{"formula": "K2CaTiSe4", "sg": "P-1", "case": "P2/m order", "xc": "PET-OMat-S (machine-learned potential)", "volume [Å³ per atom]": 27.4}
{"formula": "Ga4Al2AsSb5", "sg": "C2", "case": "+0.5% biaxial strain in the (001) plane", "xc": "DFT (PBEsol)", "electron effective mass [electron masses]": 0.03}
{"formula": "AuPd2In2", "sg": "I4mm", "xc": "DFT-LDA", "remark": "doubtful: it includes the strain energy of another functional's geometry", "formation energy [eV per atom]": -0.22}
{"formula": "Mg2PbZnTe4", "sg": "Pm", "xc": "HSE06 hybrid DFT", "calculated smallest direct gap [eV]": 2.122, "median energy of the optical transitions [eV]": 4.864}
{"formula": "NiRu4", "sg": "I4/mmm", "xc": "r2SCAN meta-GGA", "density [g/cm³]": 11.76, "mean distance to the nearest neighbour [Å]": 2.604, "lattice constant a [Å]": 2.665, "lattice constant c [Å]": 18.41, "mean distance from the Ru site to its 12 nearest neighbours [Å]": 2.652}
{"formula": "BaSb3", "sg": "P21/c", "xc": "HSE06 hybrid DFT", "calculated band gap [eV]": 0.88}
{"formula": "GeS2", "sg": "I-42d", "case": "-3% uniaxial strain along [001]", "xc": "LDA+SOC", "calculated smallest direct gap [eV]": 2.567}
{"formula": "SeBr3", "sg": "Cm", "xc": "HSE06+D3", "lattice constant a [Å]": 6.872, "lattice constant b [Å]": 11.70, "lattice constant c [Å]": 7.316, "density [g/cm³]": 3.873, "mean distance to the nearest neighbour [Å]": 2.457, "β of the conventional cell [°]": 111.7}
{"formula": "Ba2Cd2AsSbF2", "sg": "P4mm", "case": "with the lattice vectors of Ba2Zn2AsSbF2", "xc": "DFT (PBEsol)", "shear modulus (Hill average) [GPa]": 33.34, "Young's modulus (Hill average) [GPa]": 86.02, "elastic constant C11 [GPa]": 133.3, "elastic constant C12 [GPa]": 44.29, "elastic constant C13 [GPa]": 51.78}
{"formula": "C16H2Br2F10N4", "sg": "P-1", "case": "at 4 GPa", "xc": "rVV10", "remark": "doubtful", "electron effective mass [electron masses]": 3.63}
{"formula": "SnSi5C3Ge3", "sg": "P3m1", "xc": "DFT (PBEsol)", "remark": "doubtful", "density of states within about 0.4 eV of the Fermi level [states/eV per atom]": 0.292}
{"formula": "ε-dititanium nitride", "sg": "P42/mnm", "case": "uniaxially strained by -4.5% along [001]", "xc": "DFT (PBEsol)", "density of states within about 0.2 eV of the Fermi level [states/eV per atom]": 0.476, "energy relative to the unstrained cell [meV/atom]": 34.85, "uniaxial stress, positive in tension [GPa]": -21.18}
{"formula": "zinc gallate spinel", "xc": "PBEsol+D3(BJ)", "calculated smallest direct gap [eV]": 2.770}
{"formula": "TaTiCo3Cu", "sg": "R3m", "case": "uniaxially strained by +2.4% along [0001]", "xc": "DFT (PBEsol)", "volume [Å³ per atom]": 12.4}
{"formula": "WTi2S2Se2Te2", "sg": "P3m1", "case": "on the lattice of WMo2S2Se2Te2", "xc": "r2SCAN meta-GGA", "density of states within about 0.4 eV of the Fermi level [states/eV per atom]": 0.533}
{"formula": "WPt4Cu3", "sg": "I4/mmm", "xc": "vdW-DF3-opt1", "density of states within about 0.2 eV of the Fermi level [states/eV per atom]": 0.541}
{"formula": "LaGa2", "sg": "P6/mmm", "xc": "PET-OMat-S (machine-learned potential)", "lowest optical phonon at the zone centre (negative if imaginary) [cm⁻¹]": 49.22}
{"formula": "Zr2N2O", "sg": "I4/mmm", "case": "+2% biaxial strain in the (100) plane", "xc": "DFT (PBEsol)", "energy relative to the unstrained cell [meV/atom]": 7.810, "mean in-plane stress, positive in tension [GPa]": 3.725}
{"formula": "Mg2Pb2S3Se", "sg": "Cmm2", "xc": "HSE06 hybrid DFT", "formation energy [eV per atom]": -0.87}
{"formula": "NbOBrI2", "sg": "C2/m", "case": "external pressure of 1 GPa", "xc": "r2SCAN+D3(BJ)", "calculated smallest direct gap [eV]": 0.934}
{"formula": "Au3AgBi2In2", "sg": "Pmmm", "xc": "HSE06 hybrid DFT", "density of states within about 0.4 eV of the Fermi level [states/eV per atom]": 0.337}
{"formula": "Nb2Re2S5Te3", "sg": "P3m1", "xc": "rev-vdW-DF2", "volume [Å³ per atom]": 20.4}
{"formula": "RbTmO2", "sg": "R-3m", "xc": "DFT (PBEsol)", "calculated band gap [eV]": 0.00}
{"formula": "Ni2AuCuSn4", "sg": "P-31m", "xc": "PET-OMat-S (machine-learned potential)", "formation energy [eV per atom]": -0.18}
{"formula": "Si2H2Cl4", "sg": "P21/c", "xc": "rVV10", "remark": "doubtful", "hole mass (harmonic mean over directions) [m_e]": 5.537}
{"formula": "ZrTaW2C4", "sg": "C2/m", "xc": "DFT (PBEsol)", "volume [Å³ per atom]": 10.9}
{"formula": "PdSnTeSe3", "sg": "P21", "case": "uniaxially strained by +2% along [010]", "xc": "r2SCAN meta-GGA", "longest distance from Pd to its first shell of neighbours [Å]": 2.817, "mean transverse strain [%]": -0.692}
{"formula": "Fe7Pd", "sg": "I4/mmm", "xc": "vdW-DF2", "volume [Å³ per atom]": 13.1}
{"formula": "Al2TeSe4", "sg": "C2/m", "xc": "rVV10", "hole mass (harmonic mean over directions) [m_e]": 0.652, "shear modulus (Hill average) [GPa]": 13.42, "Young's modulus (Hill average) [GPa]": 33.47, "Poisson's ratio (Hill average)": 0.247}
{"formula": "AgSn2InTe4", "sg": "P2/m", "xc": "TM", "calculated band gap [eV]": 0.00}
{"formula": "L12 TiPd3", "case": "uniaxially strained by -1.2% along [111]", "xc": "r2SCAN meta-GGA", "volume [Å³ per atom]": 14.7, "observed": "unstrained TiPd3 (Pm-3m): volume 13.94 Å³/atom (diffraction)"}
{"formula": "Pb4Cd2TeSSe4", "sg": "C2", "xc": "EV93", "calculated band gap [eV]": 0.62}